compound  symmetry  case  method  remark  result  experiment
InAlBi2  P3m1  -  DFT (PBE)  -  atomic volume 36.4 Å³/atom  -
LiMgPtSn  F-43m  -  DFT (r2SCAN)  -  DOS within ~0.2 eV of EF 0.258 states/eV per atom; average Fermi velocity 10.10 10⁵ m/s  -
RbI  Fm-3m  on the lattice of KI  HSE06@PBE  -  calculated Eg 5.03 eV  unstrained RbI (rocksalt, Fm-3m): band gap 6.1 eV
CdZnSi2O6  R3  -  SevenNet-l3i5 (machine-learned potential)  -  bulk modulus 117 GPa  -
YTaCu2Si4  P4mm  biaxial ε∥ = +0.8%, (110) plane  DFT (PBEsol)  -  lattice parameter a 3.644 angstrom; lattice constant c 9.448 angstrom; crystallographic density Dx 6.741 g/cc; average nearest-neighbor distance ⟨dNN⟩ 2.515 angstrom; shortest Cu–X distance (X in the first shell) 2.353 angstrom; distance from copper to the furthest atom in its first coordination sphere 2.593 angstrom  -
InMgBiH6  P3m1  -  DFT (PBEsol)  without LO-TO splitting  highest phonon wavenumber at q = 0 (without LO–TO splitting) 1449 cm⁻¹  -
Zn8S5Se3  P3m1  -  PBE+D3(BJ)  -  atomic volume 20.6 Å³/atom  -
TaTi2C2Si  P-6m2  [11-20] axis strained uniaxially by -0.8%  DFT (LDA)  -  DOS within ~0.4 eV of EF 0.356 states/eV per atom; E(ε) − E(0) 0.750 meV per atom; applied uniaxial stress (σ > 0 for tension) -2.147 GPa  -